Nb3NiMo4 [P4/mmm] | HSEsol | density of states within about 0.2 eV of the Fermi energy: 0.560 states/eV per atom
W4Cu3 [P6/mmm], on the lattice of Nb4Cu3 | r2SCAN meta-GGA | mean NN distance: 2.565 Å | W-site bond distance averaged over the first neighbor shell: 2.927 Å
In2GaAsSb2 [P-4m2] | DFT (PBEsol) | lowest zone-center optical phonon frequency (negative if imaginary): 32.15 cm^-1
SrNb2Cu2 [I4/mmm] | r2SCAN+SOC | calculated band gap: 0.00 eV
Cd4Zn2Se2Te3S [P1], (100) in-plane biaxial strain of +2% | HSE06 hybrid DFT | cell parameter a: 6.990 Å | lattice parameter b: 7.678 Å | lattice parameter c: 7.681 Å | crystal density: 5.335 g cm⁻³ | mean NN distance: 2.566 Å | shortest Zn–neighbor distance in the first coordination shell: 2.394 Å
BaSrPdGa [R3m] | r2SCAN meta-GGA (remark: without LO-TO splitting) | maximum zone-center phonon frequency (no LO-TO splitting): 172 cm^-1
TiW [Imma] | DFT (PBEsol) | electrical resistivity at 300 K: 20.9 uOhm cm
Ti6HfNb2In3 [Cmmm], (001) in-plane biaxial strain of -2.4% | DFT (PBEsol) | volume: 17.8 Å³/atom
SiS [Cmc21], (010) in-plane biaxial strain of +2% | HSE06+D3(BJ) (remark: without LO-TO splitting) | maximum zone-center phonon frequency (no LO-TO splitting): 599 cm^-1
PtNi3Ge2 [P4mm] | r2SCAN meta-GGA | cell parameter a: 3.574 Å | lattice parameter c: 6.077 Å | crystal density: 11.05 g cm⁻³ | mean NN distance: 2.350 Å
Rb2AuAgSe2 [C2/m] | PBE0 | calculated band gap: 3.10 eV
TaNb3Rh4In2 [Amm2] | r2SCAN meta-GGA | density of states within about 0.4 eV of the Fermi energy: 0.770 states/eV per atom | highest Gamma-point phonon wavenumber of the calculated cell: 249.8 cm^-1 | Ta2Rh2In–Nb2Rh2In mixing energy (I4/mmm endmembers as reference): 1.507 meV/atom
HfZr4Se10 [P-3m1] | r2SCAN+rVV10 | hole conductivity effective mass (directional harmonic mean): 0.532 m_e
BaMgPt2In [I-4m2] | r2SCAN meta-GGA | enthalpy of formation: -0.83 eV atom⁻¹
Ba2Mg [I4/mmm] | PET-MAD-S 1.6 (machine-learned potential) | incompressibility: 12 GPa
Li5PO [P4/mmm] | HSE06 hybrid DFT | calculated band gap: 1.27 eV
Rb2TiCl6 [P-3m1] | r2SCAN meta-GGA | volume: 27.4 Å³/atom [expt.: Rb2TiCl6 (Fm-3m): volume 27.13 Å³/atom (diffraction)]
Ba2HfZrO6 [Fm-3m], at 20 GPa | LAK | calculated minimum direct band gap: 4.393 eV
orthorhombic GdScO3, uniaxial [001] strain of -3%, laterally clamped | HSE06 hybrid DFT (remark: without LO-TO splitting) | maximum zone-center phonon frequency (no LO-TO splitting): 696 cm^-1 [expt.: unstrained GdScO3 (Pnma): highest zone-centre phonon 669 cm⁻¹ (single crystal, polarized Raman scattering at room temperature)]
Zn2SSe [P3m1], (0001) in-plane biaxial strain of +1% | DFT (PBEsol) | calculated minimum direct band gap: 1.452 eV
Rh2Ni2AsP [P4mm] | AM05 (remark: doubtful: it includes the strain energy of another functional's geometry) | enthalpy of formation: -0.60 eV atom⁻¹
ScV5 [Cmmm], lattice fixed to that of ScMo5 | r2SCAN meta-GGA (remark: without LO-TO splitting) | maximum zone-center phonon frequency (no LO-TO splitting): 243 cm^-1
Au3SnBiSb [Cmcm] | DFT (PBEsol) | enthalpy of formation: -0.06 eV atom⁻¹
Ti2ZnGe [P4/mmm] | DFT (PBEsol) | volume: 14.8 Å³/atom